Simulation summary

Al2CuPt in P4/mmm by PET-OMat-S (machine-learned potential) → shear modulus (Hill average) 33.66 GPa, Young's modulus (Hill average) 93.73 GPa, elastic constant C11 151.4 GPa, elastic constant C12 142.2 GPa, elastic constant C13 129.3 GPa, elastic constant C33 214.4 GPa
Mo3S6Se2W in P3m1, +4.5% biaxial (0001) strain at constant perpendicular cell length by PBE+D3(BJ) → energy relative to the unstrained cell 55.01 meV/atom, mean in-plane stress, positive in tension 10.24 GPa
MgTe in F-43m by PBE (remark: without LO-TO splitting) → top optical phonon 232 cm⁻¹ [measured: MgTe (phase not stated): zone-centre TO phonon = 235 cm⁻¹ (300 K, Raman spectroscopy)]
S3SeSnW in Pm by PBE+D3(BJ) → density 6.250 g/cm³, mean distance to the nearest neighbour 2.464 Å, lattice constant a 6.413 Å, lattice constant b 3.348 Å, lattice constant c 11.82 Å, β of the conventional cell 90.20 °
Ge2NiPd3Si2 in Pm by PET-OMat-S (machine-learned potential) → shear modulus (Hill average) 47.46 GPa, Young's modulus (Hill average) 127.2 GPa
Co3Cu5Ru2 in P-6m2, (10-10) in-plane biaxial strain of +2% by LDA → density of states within about 0.2 eV of the Fermi level 0.934 states/eV per atom, spin polarisation near the Fermi level -13.19 %, largest spin moment on one atom 1.244 μB
In3Ni2 in P-3m1 by PBE → energy of formation -0.17 eV per atom [measured: formation enthalpy = -103.6 kJ/mol (298.15 K, experimental value quoted from Schmid)]
Br3CsMg in P6_3/mmc, keeping the CsCdBr3 lattice by r²SCAN (remark: without LO-TO splitting) → top optical phonon 305 cm⁻¹
N2OSi2 in Cmc2_1, (001) in-plane biaxial strain of +2% by HSE06@PBE → calculated band gap 6.22 eV
GeO4Si in P2_1/c, +1% [001] uniaxial strain by PBEsol → mean electron mass 0.34 electron masses
FePd in R-3m by PBE → energy of formation 0.02 eV per atom
VFeNi6 in Cmmm by SevenNet-0 (machine-learned potential) → volume 11.1 Å³ per atom
CdMg2O4Zn in P3m1, ordered, space group P3m1, 40% unlike pairs by PBE → volume 13.4 Å³ per atom
BiNbO6Sr2 in Amm2 by LDA → lattice constant a 8.068 Å, lattice constant b 6.114 Å, lattice constant c 6.417 Å, density 6.013 g/cm³, mean distance to the nearest neighbour 2.070 Å
AgCdNiF6 in P-31c by r²SCAN → largest spin moment on one atom 1.830 μB
Ga7InN8 in Cmmm by r²SCAN → density 7.519 g/cm³, mean distance to the nearest neighbour 2.081 Å, lattice constant a 6.072 Å, lattice constant b 17.18 Å, lattice constant c 3.028 Å, mean distance from the Ga site to its 6 nearest neighbours 2.133 Å